formula; space group; system; experiment; method; remark; result
pyrochlore Y₂Mn₂O₇; -; spins ferromagnetic; Y2Mn2O7 (Fd-3m): saturation moment per atom 0.4818 μB (powder, 5 K, magnetization versus field); DFT (PBE); -; net magnetic moment μ 0.55 Bohr magnetons per atom
NiAl; P-6m2; on the lattice of NiPt; -; LAK; -; "density of states N(E) averaged over approximately E_F ± 0.2 eV 0.523 states/eV per atom; ⟨v_F⟩ 4.629 10⁵ m/s; maximum site-projected spin moment 0.000 μB"
cubic BaZrO₃; -; started as R3m; density 6.26 g/cm³ (cubic, theoretical density), a = 4.182 Å (cubic perovskite); DFT (PBE); -; "density 6.042 g/cm^3; average nearest-neighbor distance 2.293 Å; lattice parameter a 4.236 Å; shortest interatomic distance involving Zr 2.118 Å"
BiSbS₃; -; two-dimensional crystal; -; DFT (PBEsol); -; "lattice parameter a 3.925 Å; average nearest-neighbor distance 2.723 Å; z_max − z_min of the atomic positions 6.533 Å; shortest Bi–X distance (X in the first shell) 2.709 Å; maximum first-shell bond length around bismuth 2.947 Å"
shandite (Ni₃Pb₂S₂); -; -; volume 17.51 Å³/atom (diffraction); DFT (PBE); -; V/N 18.3 Å³/atom
ordered Cs₀.₅Rb₀.₅Br₄; Pc; -; -; DFT (PBE); -; mean distance between the Br site and its first-shell neighbors 2.595 Å
Hf₂ZrS₆; C2/m; -0.5% biaxial strain in the (001) plane; -; PET-OMAD-S+D3(BJ) (machine-learned potential); -; V/N 20.2 Å³/atom
Pd₂CuBi; P-6m2; on the lattice of Pd2CuSn; -; PW91; -; computed band-gap energy 0.00 eV
TiTaCo₆; P4/mmm; -; -; DFT (PBEsol); -; density of states N(E) averaged over approximately E_F ± 0.2 eV 1.132 states/eV per atom
ordered Rb₀.₇₅Cs₀.₂₅Cl₀.₇₅I₀.₂₅; Pm-3m; +1% uniaxial strain along [110]; -; DFT (PBE); -; "hole conductivity effective mass (directional harmonic mean) 1.488 m₀; E_strain 0.146 meV/atom; uniaxial stress (tension positive) 0.128 GPa"
ZrS₂; -; two-dimensional crystal; -; SCAN; -; VBM depth below vacuum 6.83 eV
Ti₂Al₃C₄; P6₃/mmc; +1% biaxial strain in the (11-20) plane, other dimensions held; -; PET-MAD-S 1.6 (machine-learned potential); -; "E_strain 2.702 meV/atom; average in-plane stress (tensile positive) 3.908 GPa"
HfZrO4; P-4m2; +3% uniaxial strain along [001], other dimensions held; -; DFT (PBE); -; computed minimum direct band gap 4.370 eV
In3AlO6; R3; -0.75% uniaxial strain along [1-100]; -; DFT (PBEsol); -; electron effective mass 0.21 m₀
LaYAl₂O₆; Imm2; -; -; DFT (PBEsol); -; computed minimum direct band gap 4.098 eV
ordered Hf₀.₅Zr₀.₅GeO₄; I-4m2; -; -; DFT (PBE); -; softest optical mode frequency at q = 0 (negative if unstable) 109.8 cm-1
Cd₆S₃Se₂Te; P3m1; -; -; Stillinger-Weber (force field); -; softest optical mode frequency at q = 0 (negative if unstable) 35.13 cm-1
MgFe₂O₄; I4₁/amd; -; MgFe2O4 (spinel, Fd-3m): ordered moment 3.89 μB (for Fe, Fe3+ on tetrahedral A site, 14 mol% Mg on A sites, neutron diffraction); r2SCAN meta-GGA; -; maximum site-projected spin moment 4.083 μB
Ta₂NbPN₂; Pm; -; -; MACE-MPA-0 (machine-learned potential); -; ΔH_f -0.76 eV per atom
Si4C3Ge; Amm2; -; -; DFT (PBEsol); -; density of states N(E) averaged over approximately E_F ± 0.2 eV 0.106 states/eV per atom
Ta₂TiVC₄; C2/m; +2.4% uniaxial strain along [010], other dimensions held; -; DFT (PBEsol); -; "density of states N(E) averaged over approximately E_F ± 0.2 eV 0.425 states/eV per atom; E_strain 10.06 meV/atom; uniaxial stress (tension positive) 13.34 GPa"
SrPbH₄; P-6m2; -; -; DFT-LDA; doubtful; density of states N(E) averaged over approximately E_F ± 0.2 eV 0.051 states/eV per atom
L10 NiFe; P4/mmm; -1.5% biaxial strain in the (100) plane; unstrained Fe0.5Ni0.5 (alloy, Fm-3m): ordered moment 2.6 μB (for Fe, neutron diffraction and magnetometry); r2SCAN meta-GGA; -; "density of states N(E) averaged over approximately E_F ± 0.2 eV 0.544 states/eV per atom; ⟨v_F⟩ 5.634 10⁵ m/s; spin polarization near the Fermi level -52.52 %; maximum site-projected spin moment 2.830 μB"
ordered Ta₀.₂₅Nb₀.₇₅SSe; P3m1; -; -; rev-vdW-DF2; doubtful: it includes the strain energy of another functional's geometry; ΔH_f -1.01 eV per atom